Simulation summary

marcasite-type iron diselenide, +1% uniaxial strain along [001]
functional: HSEsol
calculated smallest direct gap: 2.098 eV

rhombohedral N2 Na1 Sb1 (R3̄m)
functional: HSE06@PBE
calculated smallest direct gap: 3.074 eV

trigonal N2 S1 Zr2 (P3̄m1)
functional: B3LYP
calculated smallest direct gap: 3.098 eV

delafossite copper aluminum oxide (R3̄m), at 8 GPa
functional: PBEsol
calculated smallest direct gap: 2.529 eV

zinc-blende ZnO, -0.75% biaxial strain in the (001) plane
functional: GW (G0W0@PBE)
calculated smallest direct gap: 1.789 eV
experiment: unstrained ZnO (zinc blende, F-43m): band gap = 3.27 eV

GaAl3N4 (I-42m)
functional: HSE06@PBE
calculated smallest direct gap: 4.672 eV
experiment: Al0.75Ga0.25N (alloy, wurtzite, P63mc): band gap = 5.25 eV (film, 300 K, deep-UV photoluminescence)

antiperovskite potassium auride oxide
functional: HSE06@PBE
calculated smallest direct gap: 1.908 eV

tetragonal Cu₂ZnGeS₄ (copper zinc germanium sulfide) (I4̄2m), on the lattice of Cu2ZnGeSe4
functional: B3LYP
calculated smallest direct gap: 1.072 eV
experiment: unstrained Cu2ZnGeS4 (stannite, I-42m): band gap = 2.25 eV (300 K, direct)

SnSi5 (I-4m2)
functional: PBEsol
calculated smallest direct gap: 0.195 eV

InAl2As3 (I-4m2)
functional: PBE0@PBE
calculated smallest direct gap: 2.407 eV

pyrite-type ruthenium diselenide, at 1.5 GPa
functional: HSE06@PBE
calculated smallest direct gap: 1.109 eV

tetragonal Al1 B2 N3 (I4̄m2), +0.5% biaxial strain in the (100) plane
functional: PBEsol
calculated smallest direct gap: 3.419 eV

LiGaO2 (I41/amd), on the lattice of LiInO2
functional: HSE06@PBE
calculated smallest direct gap: 3.537 eV
experiment: unstrained LiGaO2 (orthorhombic, Pna21): band gap = 5.6 eV

Li2O (Fm-3m), -1% biaxial strain in the (001) plane
functional: GLLB-SC
calculated smallest direct gap: 9.389 eV

NaCl (sodium chloride), on the lattice of NaBr
functional: GW (G0W0@LDA)
calculated smallest direct gap: 7.487 eV
experiment: unstrained NaCl (rock salt, Fm-3m): band gap = 8.75 eV (mostly low-temperature values)

AlSb (aluminum antimonide), -1.5% uniaxial strain along [110]
functional: HSE06
calculated smallest direct gap: 2.314 eV
experiment: unstrained AlSb (F-43m): smallest direct gap = 2.3 eV (300 K)

GaP (gallium phosphide)
functional: HSE06@PBE
calculated smallest direct gap: 2.804 eV
experiment: smallest direct gap = 2.78 eV (E0 end point of the alloy series)

CdTe (cadmium telluride)
functional: PBE+D3(BJ)
calculated smallest direct gap: 0.838 eV
experiment: band gap = 1.45 eV (298 K)

zinc-blende GaAs (F-43m), at 1.5 GPa
functional: GW (G0W0@LDA)
calculated smallest direct gap: 1.151 eV
experiment: GaAs (zincblende, F-43m) at ambient pressure: band gap = 1.4 eV

tetragonal B1 N1 O4 (I4̄)
functional: HSE06@PBE
calculated smallest direct gap: 9.108 eV

Ruddlesden-Popper barium orthostannate, +1.6% uniaxial strain along [001]
functional: HSE06@PBE
calculated smallest direct gap: 4.653 eV

cubic CsK₂Sb (cesium potassium antimonide) (Fm3̄m), at 6 GPa
functional: GW (G0W0@PBE)
calculated smallest direct gap: 2.323 eV
experiment: CsK2Sb (cubic, Fm-3m): band gap = 1.0 eV (p-type photocathode)

stishovite (silica) (P4₂/mnm)
functional: PBE0@PBE
calculated smallest direct gap: 8.258 eV
experiment: optical gap = 8.75 eV (single crystal, 290 K, optical absorption threshold)

half-Heusler VFeSb
functional: LDA
calculated smallest direct gap: 0.869 eV